Calculated properties

Within DFT-r2SCAN, Ca7LaPt2 (C2/m) is found to have a volume of 37.5 Å³/atom. ScAsTe (Pnma, No. 62) was studied in DFT-r2SCAN, where its volume equals 22.5 Å³/atom. Within r²SCANh, InTaO3 (R-3, No. 148) is found to have a volume of 17.7 Å³/atom. Within DFT-r2SCAN, germanium ditelluride (I-42d, No. 122) is found to have a volume of 36.0 Å³/atom. LaZn2NbN4 (P3_121, No. 152) was studied in DFT-r2SCAN, where its volume equals 13.8 Å³/atom. Within r²SCAN+rVV10, Si2P2O (P-3m1, No. 164) is found to have a volume of 18.1 Å³/atom. Within DFT-r2SCAN, ErNbRu2 (Fm-3m, No. 225) is found to have a volume of 17.0 Å³/atom. Na5Pr4Ge4O16F (I-4, No. 82) was studied in DFT-r2SCAN, where its volume equals 14.0 Å³/atom. As measured, ZnF2 (P42/mnm) has a volume of 11.55 Å³/atom (diffraction). Within DFT-r2SCAN, rutile zinc difluoride is found to have a volume of 11.5 Å³/atom. Hf3NbN4 (Pm-3m) was studied in DFT-r2SCAN, where its volume equals 11.4 Å³/atom. MgMnTeO6 (P312) was studied in DFT-HSE06, where its volume equals 10.7 Å³/atom. Ta2NbRu3 (Pmma) was studied in DFT-r2SCAN, where its volume equals 15.7 Å³/atom. When MoB2 (P6/mmm) is measured, the volume is 8.36 Å³/atom (diffraction). molybdenum diboride (R-3m, No. 166) was studied in DFT-PBEsol, where its volume equals 8.9 Å³/atom. Ag2ZnGeTe4 (I-4, No. 82) was studied in HSE06+D3, where its volume equals 29.1 Å³/atom. ordered Mg0.75Cd0.25Po (P-3m1, No. 164) was studied in r²SCAN+rVV10, where its volume equals 28.9 Å³/atom. Within r²SCANh, bismuth pyrostannate (P2_12_12_1, No. 19) is found to have a volume of 14.0 Å³/atom. YTiO3 (Pnma, No. 62) was studied in r²SCAN+U, where its volume equals 14.3 Å³/atom. Within DFT-r2SCAN, LuPd2Au2 (Cmmm, No. 65) is found to have a volume of 17.3 Å³/atom. Within DFT-r2SCAN, Be2Si3O8 (C2, No. 5) is found to have a volume of 11.7 Å³/atom. Os11IrSi12 (P3, No. 143) was studied in DFT-r2SCAN, where its volume equals 13.5 Å³/atom. Within DFT-r2SCAN, TlAuGeTe3 (P4/mcc, No. 124) is found to have a volume of 33.5 Å³/atom. Sr3Eu3Mg2Si4O16 (P2/c) was studied in DFT-r2SCAN, where its volume equals 12.8 Å³/atom. CaB2C14 (Pm, No. 6) was studied in DFT-r2SCAN, where its volume equals 10.3 Å³/atom. Mg2Be4CN2F2 (I4/mmm) was studied in DFT-r2SCAN, where its volume equals 8.9 Å³/atom.